DFT results

ordered Mg₀.₅Zn₀.₅O (C2/m), at 10 GPa
functional: rigid-ion Morse (force field)
volume: 8.8 Å³/atom

HgPbS₂ (Pmn2₁), at 1 GPa
functional: HSE06
volume: 27.7 Å³/atom

HgCd₅STe₅ (P3m1)
functional: Stillinger-Weber (force field)
volume: 32.3 Å³/atom

ZnBa (Pm3̄m)
functional: GGA-PBEsol
volume: 32.0 Å³/atom

Ti2NbCoIr2Al6 (Amm2)
functional: SevenNet-l3i5 (machine-learned potential)
remark: doubtful: it relaxed to a cell whose proportions differ from the given one's by over 8%
volume: 14.8 Å³/atom

In4N2PAs (I-4), -1.5% biaxial strain in the (001) plane
functional: GGA-PBEsol
volume: 20.1 Å³/atom

Cu3Sn (Pm-3m)
functional: r²SCAN
volume: 14.0 Å³/atom
experiment: Cu3Sn (Cmcm): volume = 14.28 Å³/atom (293 K, diffraction)

In2AsSb (I-42d)
functional: PBE0+SOC
volume: 31.5 Å³/atom

SnIrZrLi (F4̄3m)
functional: PET-OMat-S (machine-learned potential)
volume: 17.1 Å³/atom

O3-CoNaO₂ (R3̄m), (0001) in-plane biaxial strain of -2%
functional: GGA-PBEsol
volume: 9.1 Å³/atom

IrRu (P3m1)
functional: SevenNet-l3i5 (machine-learned potential)
volume: 14.2 Å³/atom

In₇As₂Bi₅ (R3m)
functional: GGA-PBEsol
volume: 35.0 Å³/atom

ordered Mg₀.₂₅Cd₀.₇₅ (I4/mmm)
functional: SG4
volume: 20.7 Å³/atom
experiment: Mg0.25Cd0.75 (P63/mmc): volume = 21.22 Å³/atom (diffraction)

ordered Ba₀.₂₅Ca₀.₇₅ZnGe (C2/m)
functional: r2SCAN+SOC
volume: 23.2 Å³/atom

ordered In₀.₇₅Al₀.₂₅As (R3m), [112̄0] axis strained uniaxially by +1.6%
functional: HSE06
volume: 27.2 Å³/atom

ordered In₀.₂₅Ga₀.₇₅As (Pmm2), (010) in-plane biaxial strain of +0.5%
functional: vdW-DF3-opt2
volume: 24.4 Å³/atom

Nb₂CrCN₂ (Immm), (010) in-plane biaxial strain of -3%
functional: GGA-PBEsol
volume: 9.6 Å³/atom

Ga₂AgLiS₄ (I4̄2m), (001) in-plane biaxial strain of +2.4%
functional: GGA-PBEsol
volume: 20.5 Å³/atom

PdSr₃As₄ (Immm)
functional: SOGGA
volume: 26.2 Å³/atom

SrIr3B2 (P6/mmm)
functional: LDA
volume: 13.3 Å³/atom

ZnBeTe₂ (I4̄2d)
functional: PET-MAD-S 1.6+D3(BJ) (machine-learned potential)
volume: 24.9 Å³/atom

HfSrO₃ (R3̄c)
functional: r²SCAN
volume: 13.7 Å³/atom

SrGeSb₂O₈ (C2/m)
functional: GGA-PBEsol
volume: 14.2 Å³/atom

Rh₉TiZr₂ (P3̄m1)
functional: GGA-PBEsol
volume: 14.5 Å³/atom